First-principles data

- CaRuO3 (#182): HSE theoretical band-gap energy 0.94 eV; vs expt.: CaRuO3 (Pnma): band gap 0 eV (a metal, no gap)
- C12H16Cl2O2 (P21/c): HSE theoretical band-gap energy 4.47 eV